Simulation summary

rSCAN predicts that triclinic SrFe2P4O14 (space group P-1, triclinic) (+1.5% (001) biaxial strain) (remark: not the ground state) has a total magnetic moment per atom of 0.48 μ_B/atom.

WC predicts that cubic ErSb (space group Fm-3m, cubic) (keeping the ErAs lattice) has a total magnetic moment per atom of 1.32 μ_B/atom.

PBE gives orthorhombic IrCo2NiAl4 (space group Pmmm, orthorhombic) (-2.25% (001) biaxial strain) a total magnetic moment per atom of 0.06 μ_B/atom.

PW91 predicts that monoclinic CdMnSe2 (space group C2/m, monoclinic) (+1% (010) biaxial strain) has a total magnetic moment per atom of 0.00 μ_B/atom.

PBE+U predicts that orthorhombic Gd2Pt2Ge (space group Fdd2, orthorhombic) has a total magnetic moment per atom of 2.98 μ_B/atom.

PBE predicts that orthorhombic TiVO4 (space group Cmmm, orthorhombic) (keeping the TiNbO4 lattice) has a total magnetic moment per atom of 0.17 μ_B/atom.

WC predicts that rhombohedral FeF3 (space group R-3c) has a total magnetic moment per atom of 0.00 μ_B/atom.

PBEsol predicts that CoAg (space group P3m1) has a total magnetic moment per atom of 0.83 μ_B/atom.

r2SCAN gives hexagonal K3Cr2F9 (space group P6_3/mmc, hexagonal) a total magnetic moment per atom of 0.00 μ_B/atom.

LDA gives Rh2Cu (space group I4/mcm) (+1% biaxial strain in the (100) plane) a total magnetic moment per atom of 0.45 μ_B/atom.

r2SCAN gives trigonal LaCrTeO6 (space group P-31c, trigonal) a total magnetic moment per atom of 0.33 μ_B/atom.

SCAN gives orthorhombic Cr2HfZrN4 (space group Cmmm, orthorhombic) (-4.5% equibiaxial strain in (001), other strain components zero) a total magnetic moment per atom of 0.64 μ_B/atom.

LDA gives Fe3Pt2Pd3 (space group P-4m2) a total magnetic moment per atom of 1.31 μ_B/atom.

AM05 gives GeVCSn (space group P3m1) (remark: not the ground state) a total magnetic moment per atom of 0.33 μ_B/atom.

PBE predicts that hexagonal BaPbV2Se6 (space group P-6m2, hexagonal) (at 6 GPa) has a total magnetic moment per atom of 0.09 μ_B/atom.

LDA predicts that orthorhombic Na3FeO4 (space group Pmn2_1, orthorhombic) (-0.8% (001) biaxial strain) has a total magnetic moment per atom of 0.38 μ_B/atom.

vdW-DF gives orthorhombic MnFe2Co4Ni5 (space group Pmmm, orthorhombic) (uniaxial ε_[001] = +3.6%, ε⊥ = 0) a total magnetic moment per atom of 1.44 μ_B/atom.

PBEsol predicts that cubic Y2Mn2O7 (space group Fd-3m, cubic) has a total magnetic moment per atom of 0.55 μ_B/atom. As measured, it has a saturation moment per atom of 0.4818 μB (powder, 5 K, magnetization versus field).

PBE gives monoclinic Mn4GaAlP4 (space group C2/m, monoclinic) a total magnetic moment per atom of 0.21 μ_B/atom.

PBEsol predicts that PdRuSi (space group P-62m) has a total magnetic moment per atom of 0.10 μ_B/atom.

LDA gives V2CN (space group P-3m1) (spins ferromagnetic) a total magnetic moment per atom of 0.06 μ_B/atom.

PBE predicts that tetragonal KMn2As2 (space group I4/mmm, tetragonal) (remark: not the ground state) has a total magnetic moment per atom of 0.76 μ_B/atom.

LDA predicts that Mn2RuCo (space group Pmmm) has a total magnetic moment per atom of 1.12 μ_B/atom.

PBEsol predicts that a 2D sheet of CrTaTe4 has a total magnetic moment per atom of 0.43 μ_B/atom.